Simulation summary

Formula	Symmetry	Case	Functional	Result	experiment
triclinic LiCuPO4	No. 2	-	GGA-PBE	lattice constant a 5.836 angstrom; b lattice parameter 6.067 angstrom; c-axis length 9.329 angstrom	-
orthorhombic GaAl2P3	No. 21	-	GGA-PBEsol	lattice constant a 5.462 angstrom; b lattice parameter 16.38 angstrom; c-axis length 5.461 angstrom	-
tetragonal Li2PbTa2O7	No. 139	-	GGA-PBEsol	lattice constant a 3.959 angstrom; c-axis length 18.12 angstrom	-
hexagonal ordered Sn0.25Ge0.75	No. 186	Ga-on-Ge substitution (next to 3 Ge and 1 Sn), 4.17% Ga	r²SCAN	lattice constant a 4.159 angstrom; c-axis length 13.75 angstrom; avg. dopant–NN distance (4 neighbors) 2.521 angstrom; volume change per atom -0.240 %	-
orthorhombic ZrAlB4	No. 47	C-on-B substitution (site 1 of 2), 1 in 16	GGA-PBE	lattice constant a 3.076 angstrom; b lattice parameter 3.486 angstrom; c-axis length 5.269 angstrom; avg. dopant–NN distance (3 neighbors) 1.704 angstrom; volume change per atom -0.336 %	-
triclinic Al3Ga3PN5	No. 1	S-on-N substitution (site 4 of 5), 20% S	GGA-PBEsol	lattice constant a 5.822 angstrom; b lattice parameter 5.764 angstrom; c-axis length 5.855 angstrom; avg. dopant–NN distance (4 neighbors) 2.356 angstrom; volume change per atom 10.63 %	-
WRuIr2O8	Cmmm	-	GGA-PBE	lattice constant a 6.503 angstrom; b lattice parameter 6.642 angstrom; c-axis length 6.188 angstrom	-
orthorhombic TaMoC2	No. 44	-	r²SCAN	lattice constant a 2.967 angstrom; b lattice parameter 5.711 angstrom; c-axis length 5.173 angstrom	-
pyrite-type MgO2	-	Cl-on-O substitution, 6.25% Cl	GGA-PBE	lattice constant a 4.991 angstrom; mean nearest-neighbor distance dNN of the dopant site 2.165 angstrom; volume change per atom 6.451 %	-
Zn2BVAs4	I-4	Ge substituting for B, 1 in 4	GGA-PBEsol	lattice constant a 5.412 angstrom; c-axis length 10.94 angstrom; avg. dopant–NN distance (4 neighbors) 2.436 angstrom; volume change per atom 3.051 %	-
MoNbAs2	P-3m1	-	GGA-PBEsol	lattice constant a 3.327 angstrom; c-axis length 6.862 angstrom; theoretical density 8.551 g/cm³; avg. NN distance rNN 2.562 angstrom; shortest interatomic distance d_min 2.548 angstrom	-
ZrSi2	-	(001) film, about 9 Å thick	GGA-PBE	lattice constant a 3.704 angstrom; b lattice parameter 14.78 angstrom; avg. NN distance rNN 2.540 angstrom; thickness t measured between outermost atomic centres 7.608 angstrom	-
rhombohedral Cd18TeSe17	No. 160	-	r²SCAN	lattice constant a 13.07 angstrom; c-axis length 21.32 angstrom	-
monoclinic ordered Co2Si0.75Ge0.25	No. 6	-	GGA-PBE	lattice constant a 4.931 angstrom; b lattice parameter 3.736 angstrom; c-axis length 7.088 angstrom	-
orthorhombic ordered W0.5Mo0.5S0.5Se1.5	No. 31	Fe-on-Mo substitution, 1 in 4	rVV10	lattice constant a 3.313 angstrom; b lattice parameter 5.760 angstrom; c-axis length 12.96 angstrom; avg. dopant–NN distance (6 neighbors) 2.493 angstrom; volume change per atom -0.255 %	-
trigonal ordered CdSe0.5Te0.5	No. 156	-	GGA-PBE	lattice constant a 4.535 angstrom; c-axis length 7.424 angstrom; theoretical density 5.416 g/cm³; avg. NN distance rNN 2.734 angstrom; shortest interatomic distance d_min 2.686 angstrom	-
InGa3N2As2	Amm2	-	LDA	lattice constant a 3.698 angstrom; b lattice parameter 7.073 angstrom; c-axis length 10.46 angstrom	-
orthorhombic LaTaN2O	No. 69	-	r²SCAN	lattice constant a 7.916 angstrom; b lattice parameter 8.031 angstrom; c-axis length 8.273 angstrom	-
KI	Fm-3m	-	GGA-PBE	lattice constant a 7.187 angstrom; theoretical density 2.970 g/cm³; avg. NN distance rNN 3.594 angstrom; shortest interatomic distance d_min 3.594 angstrom	a = 7.05 Å (298 K), density 3.128 g/cm³ (cubic, single crystal, 300 K)
Ga2PAs	R3m	Si substituting for As (site 1 of 2), 1 in 8	GGA-PBEsol	lattice constant a 3.912 angstrom; c-axis length 38.58 angstrom; avg. dopant–NN distance (4 neighbors) 2.372 angstrom; volume change per atom -0.261 %	-
monoclinic CdSn5O6	No. 6	-	PBE+D3(BJ)	lattice constant a 6.029 angstrom; b lattice parameter 3.898 angstrom; c-axis length 8.925 angstrom; conventional unit cell angle β 97.22 deg	-
1T-PtSe2	P-3m1	under +1.6% of biaxial strain in the (0001) plane	PBE+D3(BJ)	lattice constant a 3.832 angstrom; c-axis length 4.715 angstrom	unstrained PtSe2 (1T, P-3m1): a = 3.728, c = 5.081 Å
hexagonal WN	No. 187	-	GGA-PBEsol	lattice constant a 2.846 angstrom; c-axis length 2.880 angstrom; theoretical density 16.26 g/cm³; avg. NN distance rNN 2.185 angstrom; average bond length from W to its 6 closest atoms 2.185 angstrom	a = 2.893, c = 2.826 Å (hexagonal, WC type (Bh), possibly oxygen-containing), density 15940 kg/m³ (hexagonal)
orthorhombic ordered Sn0.5Si0.5O2	No. 65	-	GGA-PBEsol	lattice constant a 6.276 angstrom; b lattice parameter 6.438 angstrom; c-axis length 2.956 angstrom; theoretical density 5.861 g/cm³; avg. NN distance rNN 1.839 angstrom; average bond length from Si to its 6 closest atoms 1.831 angstrom	-